Relaxed structures from a DFT study of interstitial Co in La2O3 (P-3m1)

They can include metastable forms and reference structures, such as a clean host or a free molecule. Learned potentials proposed many of the starting structures, and made any amorphous part.

A periodic cell (CoLa24O36, charge -2, atomic moments summing to 0.5 μB), relaxed in r2SCAN with forces of up to 0.19 eV/Å left:
61
Lattice="7.8705 0 -6.1266 -3.9353 6.8161 -6.1266 3.9353 6.8161 6.1266" pbc="T T T"
O 5.94 5.513 -8.381
O 3.914 9.015 -8.354
O 2.025 5.682 -8.302
La 3.94 4.484 -7.658
La 5.806 7.73 -7.739
La 1.955 7.953 -7.629
Co 6.713 9.758 -6.823
O 2.066 3.417 -6.168
O 3.98 6.738 -6.153
O 1.991 10.158 -6.174
O 5.92 3.407 -6.083
O 0.152 6.841 -6.078
O 5.366 10.525 -5.861
La -1.922 5.572 -4.672
La 7.862 9.074 -4.668
La 7.865 2.248 -4.636
La 3.99 2.311 -4.641
La 2.022 5.713 -4.594
La 5.938 5.671 -4.618
La -0.003 9.053 -4.602
La 3.92 9.128 -4.562
La 5.865 12.5 -4.609
O -1.973 7.859 -4.051
O 5.896 1.146 -3.968
O 7.894 4.5 -3.988
O 0.102 4.56 -3.967
O 7.873 11.36 -3.978
O 3.968 4.56 -3.927
O 5.892 7.937 -3.936
O 1.958 7.966 -3.889
O 3.876 11.381 -3.813
O 3.967 2.308 -2.162
O 0.002 2.358 -2.166
O 5.913 5.675 -2.177
O 9.751 5.7 -2.206
O 7.893 9.053 -2.153
O 2.033 5.725 -2.135
O -0.01 9.09 -2.15
O 3.956 9.069 -2.128
O 2.159 12.588 -2.087
La 0.099 11.635 -1.653
La 9.899 7.934 -1.568
La 1.968 1.205 -1.526
La 7.859 4.487 -1.533
La 0.079 4.571 -1.489
La 3.974 4.553 -1.471
La 5.922 7.931 -1.5
La 1.956 8.006 -1.45
La 4.018 11.344 -1.446
O 1.989 3.399 -0.031
O 0.045 6.64 0.005
O 4 6.845 0.009
O 2.199 10.271 0.047
O 7.814 6.804 0.052
La 2.007 5.699 1.523
La 5.941 5.772 1.549
La 3.964 9.056 1.524
O 3.998 4.495 2.064
O 1.943 7.993 2.108
O 5.999 8.049 2.174
O 3.904 6.854 6.062

A periodic cell (CoLa24O36, charge -2, atomic moments summing to 0.5 μB), relaxed in r2SCAN:
61
Lattice="7.8705 0 -6.1266 -3.9353 6.8161 -6.1266 3.9353 6.8161 6.1266" pbc="T T T"
O 1.939 5.726 -8.278
O 5.868 5.66 -8.33
O 3.937 9.071 -8.297
La 3.892 4.56 -7.639
La 5.849 7.915 -7.611
La 1.972 7.974 -7.615
O 3.918 6.814 -6.177
O 5.939 10.223 -6.184
O 7.85 0.063 -6.086
O 5.87 3.493 -6.096
O 1.931 3.599 -6.139
O -0.026 6.829 -6.099
O 7.778 6.803 -6.084
O 1.989 10.176 -6.062
La -2.01 5.674 -4.657
La 7.888 2.272 -4.629
La 1.885 5.652 -4.637
La 5.906 5.732 -4.595
La 0.008 9.026 -4.594
La 3.873 9.096 -4.555
La 7.848 9.109 -4.627
La 5.904 12.553 -4.598
La 4.034 2.495 -4.523
O -0.071 4.494 -3.99
O 7.824 4.539 -3.952
O -1.994 7.921 -3.965
O 1.968 7.862 -3.958
O 5.885 7.98 -3.972
O 7.852 11.368 -3.957
O 5.928 1.209 -3.913
O 3.899 4.711 -3.873
O 4.019 11.335 -3.926
O 9.895 5.662 -2.3
O 0.013 2.263 -2.229
O 1.865 5.664 -2.162
O -0.095 8.99 -2.167
O 7.885 9.108 -2.192
O 3.946 2.364 -2.087
O 5.903 5.677 -2.144
O 3.971 9.044 -2.099
O 1.907 12.548 -2.067
La 9.855 7.913 -1.563
La 1.976 1.172 -1.526
La -0.055 4.516 -1.532
La 7.911 4.534 -1.524
La 3.886 4.651 -1.451
La 1.941 7.985 -1.529
La 5.92 7.96 -1.47
La -0.033 11.268 -1.542
La 3.895 11.341 -1.518
O 8.369 6.529 -0.286
O 1.846 3.392 -0.039
O 3.702 6.756 -0.039
O 1.899 10.195 0.003
Co 7.04 7.305 0.703
La 1.894 5.695 1.451
La 3.948 9.039 1.456
La 5.8 5.398 1.656
O 3.748 4.455 2.115
O 1.952 7.976 2.132
O 5.902 7.948 2.16
